Calculated properties

| crystal | symmetry | case | method | remark | result | experiment |
|---|---|---|---|---|---|---|
| O6 Rb1 Sc1 Se2 | P63mc, hexagonal | - | HSE06 | - | calculated minimum direct band gap 6.03 eV | optical gap = 4.9 eV (298 K, UV-vis diffuse reflectance) |
| Cs3Cu2I5 | Pnma | - | PBE | - | ΔHf -1.02 eV atom⁻¹ | - |
| gaspéite (nickel carbonate) | - | - | r2SCAN+D4 | - | site-resolved spin magnetic moment of Ni 1.67 Bohr magnetons | ordered moment = 1.9 μB (for Ni, at 4.5 K, by neutron diffraction, on a powder) |
| B2 cesium bromide | - | - | PBE0 | - | maximum phonon frequency at Γ with the non-analytical term correction 104 cm^-1; ωLO(Γ) 104 cm^-1 | zone-centre LO phonon = 113 cm⁻¹ (CsCl type) |
| palmierite-type barium orthovanadate | - | - | HSEsol | - | a-axis lattice constant 5.722 angstrom; c lattice constant 21.072 angstrom | a = 5.785, c = 21.317 Å (powder X-ray diffraction) |
| GdNi | Cmcm | - | HSEsol | - | site-resolved spin magnetic moment of Gd 7.12 Bohr magnetons; site-resolved spin magnetic moment of Ni 0.13 Bohr magnetons | ordered moment = 0.12 μB (for Ni, roughly, spin and orbital parts together, opposite to the Gd moments, at 25 K, by x-ray magnetic circular dichroism, on a polycrystal) |
| Bi2 I4 O13 | P212121, orthorhombic | - | vdW-DF3-opt2 | - | a-axis lattice constant 5.652 angstrom; unit-cell parameter b 12.341 angstrom; c lattice constant 16.870 angstrom | a = 5.683, b = 12.394, c = 16.849 Å (163 K, diffraction, on the paper's own axes) |
| C14 YOs2 | - | - | revPBE | - | site-resolved spin magnetic moment of Os 0.00 Bohr magnetons | - |
| La4InSbS9 | P41212 | - | HSEsol | - | a-axis lattice constant 10.216 angstrom; c lattice constant 28.049 angstrom | a = 10.273, c = 28.312 Å (293 K, diffraction) |
| Cd1 I6 Tl4 | P4/mnc, tetragonal | - | r2SCAN-L | - | a-axis lattice constant 9.333 angstrom; c lattice constant 9.848 angstrom | a = 9.222, c = 9.603 Å (Tl4HgBr6 type) |
| orthorhombic palladium monogermanide | - | - | vdW-DF-cx | - | mean atomic volume 15.9 Å3/atom | volume = 15.75 Å³/atom (diffraction) |
| I4 S1 Tl6 | P4/mnc, tetragonal | structure relaxed with r2SCAN+rVV10 | B3LYP | it relaxed far from the starting structure | calculated bandgap energy 2.51 eV | band gap = 2.04 eV |
| L12 TmPt3 | - | - | optB86b-vdW | - | ΔHf -1.10 eV atom⁻¹ | formation enthalpy = -364.4 kJ/mol (powder, direct synthesis calorimetry) |
| Cs1 Cu1 S6 | P-1, triclinic | - | AM05 | it relaxed far from the starting structure | calculated minimum direct band gap 1.55 eV | band gap = 2.2 eV |
| LaAu2Ge2 | I4/mmm | - | r2SCAN+rVV10 | - | speed of sound for longitudinal waves 3.82 km/s; shear wave velocity 1.92 km/s; Debye temperature 232 K | - |
| pyrochlore yttrium dititanate | - | - | vdW-DF3-opt2 | - | ΔHf -3.58 eV atom⁻¹ | formation enthalpy = -3870 kJ/mol, or -3.65 eV/atom (powder, 298.15 K, oxide melt solution calorimetry) |
| mercurous chloride (HgCl) | I4/mmm, tetragonal | - | BLYP | without LO-TO splitting | top zone-centre optical mode 268 cm^-1 | highest zone-centre phonon = 270 cm⁻¹ (A1g symmetric Hg-Cl stretch, Raman) |
| monoclinic gallium oxide | - | - | LDA | - | optical dielectric constant 4.08 | electronic permittivity = 3.61 |
| cubic Laves phase HfMo2 | - | - | optB86b-vdW | - | a-axis lattice constant 7.523 angstrom | a = 7.56 Å (C15 Cu2Mg type) |
| Nb2 O15 Pb2 Se4 | C2/c, monoclinic | - | MS2 | - | calculated bandgap energy 2.87 eV | Nb2 O15 Pb2 Se4 (monoclinic): band gap = 3.15 eV |
| Ba2 O7 Si2 Zn1 | C2/c, monoclinic | - | HSE06 | - | mean atomic volume 15.0 Å3/atom | volume = 14.81 Å³/atom (293 K, diffraction) |
| wurtzite zinc oxide | - | - | RPBE | - | static dielectric constant ε0 11.3 | static permittivity = 9 (300 K, bulk) |
| scheelite-type strontium molybdate | - | - | r2SCAN | of the electrons alone, at long wavelengths | birefringence 0.00196 | - |
| H1 I3 O9 Sr1 | P21/c, monoclinic | - | MS2 | - | calculated minimum direct band gap 3.48 eV | - |
| Cs1 Ho1 Te3 Zn1 | Cmcm, orthorhombic | structure relaxed with r2SCAN+rVV10 | r2SCAN0 | 4f levels left out | calculated bandgap energy 2.95 eV | band gap = 2.12 eV (approximate value) |
| Br9 Rb3 Sb2 | P-3m1, trigonal | - | r2SCAN | - | a-axis lattice constant 7.867 angstrom; c lattice constant 9.695 angstrom | a = 7.939, c = 9.718 Å (diffraction) |
| europium titanate (EuTiO3) | Pm-3m, cubic | - | BEEF-vdW | - | elastic constant C33 312 GPa; elastic constant C44 97.5 GPa; elastic constant C66 97.5 GPa | C44 = 116.3 GPa (cubic perovskite, single crystal, 288 K, resonant ultrasound spectroscopy) |
| K3Mo10O30 | C2/m | - | PBE0 | - | ΔHf -1.97 eV atom⁻¹ | - |
| Bi2 Ge3 O9 | P63/m, hexagonal | - | BEEF-vdW | - | bulk modulus K 36 GPa | - |
| strontium hexaboride (SrB6) | Pm-3m, cubic | - | revPBE+D3 | - | mean atomic volume 10.3 Å3/atom | - |
| spinel zinc gallate | Fd-3m, cubic | - | PBE0 | - | a-axis lattice constant 8.334 angstrom | a = 8.34 Å (H1_1 (spinel type), diffraction) |
| Ti2AlN | P63/mmc | - | PBE+D3 | - | ΔHf -1.23 eV atom⁻¹ | - |